Formula  Space group  System  Method  Remark  Volume [Å³/atom]  expt.
tetragonal scheelite bismuth vanadate  I41/a  -  GGA-PBEsol  -  13  BiVO4 (Pbcn): volume = 13.44 Å³/atom (diffraction)
U4Ir4TlIn  P4/m  under biaxial strain of +2.25% in the (001) plane  r²SCAN  doubtful  22  -
BaMg2Au2  I4/mmm  +1.5% uniaxial strain parallel to [001]  PET-OMAD-S (machine-learned potential)  -  25  -
CuPbF6  P-3  -  GGA-PBEsol  doubtful  15  -
Hf5N4  I4/m  -  CHGNet 0.3.0 (machine-learned potential)  -  13  -
double perovskite NaBa2O6I  -  -  BEEF-vdW  -  15  -
La4N2O3  C2/m  +2.4% biaxial strain in the (001) plane  GGA-PBEsol  -  19  -
C5H6N2O5  P-1  at 2 GPa  rVV10  -  8  C5H6N2O5 (P-1) at ambient pressure: volume = 9.51 Å³/atom (298 K, diffraction)
SrMgSSe  R3m  -  B1WC  -  23  -
Pb2AlBiO6  I4/m  -  SevenNet-0 (machine-learned potential)  -  13  -
ScRhIn5  P4/mmm  +0.5% uniaxial strain parallel to [100]  GGA-PBEsol  -  21  -
PdCuPSeS  Cmc21  -  BEEF-vdW  -  19  -
MgLaNi2Sb2  P-3m1  -  SCAN  -  20  -
Hf5ZrC4N2  C2/m  -  GGA-PBEsol  -  12  -
Zn2SiO4-V  Imma  -2.4% biaxial strain in the (100) plane  r²SCAN  -  10  unstrained Zn2SiO4 (Imma): volume = 9.90 Å³/atom (diffraction)
Mn4Pt2CuAg  C222  under biaxial strain of +3% in the (001) plane  GGA-PBEsol  -  14  -
La2PtCuAl4  Amm2  -  GGA-PBEsol  -  20  -
CsNa2As  R3m  -  r²SCAN  -  37  -
Cu2Ga2STe3  Pc  P1 order with 42% unlike pairs  HSE  -  25  -
Zn6TiO8  Fm-3m  -  r²SCAN  -  10  -
Ti2TaGe3  Cmmm  -  GGA-PBEsol  -  16  -
3R-tantalum diselenide  -  pressure: 8 GPa  rVV10  -  20  TaSe2 (P63/mmc) at ambient pressure: volume = 21.67 Å³/atom (diffraction)
iodine (I)  I4/mmm  -  vdW-DF3-opt1  -  38  I (Cmce): volume = 42.63 Å³/atom (diffraction)
Lu4AlSiNO8  P21/c  -  HSE  -  13  -
ordered PbSe0.8Te0.2  I4/mmm  -  GGA-PBEsol  -  29  -
Hf2MoPt  P4/mmm  -  rSCAN  -  18  -
BaAgCuSb2  P4/nmm  -  AM05  -  24  -
TiWCSi  R3m  under biaxial strain of +2.4% in the (0001) plane  r²SCAN  -  13  -
Ba4Sn2SO7  C2/m  -  PET-MAD-S 1.6 (machine-learned potential)  -  18  -
Pd9CuSn2  P4/mmm  -1% uniaxial strain parallel to [110]  PET-OMat-S (machine-learned potential)  -  16  -
Fe3PtNi4  Pmmm  -0.5% uniaxial strain parallel to [100]  EAM (force field)  -  11  -
Ir4Zn3Si  I4/mmm  -  vdW-DF-cx  -  13  -